DFT results

CaMgCl₄ [C2/m] | PBE+D3 (remark: doubtful: it includes the strain energy of another functional's geometry) | energy of mixing ΔE_mix (reference states: MgCl₂ and CaCl₂, both in space group P3̄m1): 22.47 meV per atom
Co₂NiCu₂Al₅ [P4mm] | PET-OMat-S (machine-learned potential) | enthalpy of formation: -0.46 eV per atom
GaAlO₃ [Cm], neutral missing O atom (next to 3 Al), 30-site supercell | PBEsol | average nearest-neighbor outward relaxation at the defect site: -0.019 angstrom | maximum host-atom displacement Δr_max: 0.191 angstrom
RuCo₃Ni₂ [Pmmm], (110)-oriented surface, 8.1 Å thick layer | PBEsol | surface energy per unit area: 2.45 J m⁻²
HfMoSi [Pnma], (100) surface, 10.4 Å film | PET-OMAD-S (machine-learned potential) | surface energy per unit area: 3.00 J m⁻²
La₃LuN₄ [Pm3̄m] | LDA (remark: doubtful: the cell and its end members may not have kept one structure) | energy of mixing ΔE_mix (reference states: LuN and LaN, both in space group Fm3̄m): 133.9 meV per atom
TiS₂ [P3̄m1] | optB88-vdW | average volume per atom: 19.5 Å^3/atom [measured: volume 18.96 Å³/atom (diffraction)]
Ge2Sc2Te5 [P-3m1], neutral H interstitial, 36-atom cell, from the pure elements | rVV10 | defect formation energy: 2.06 eV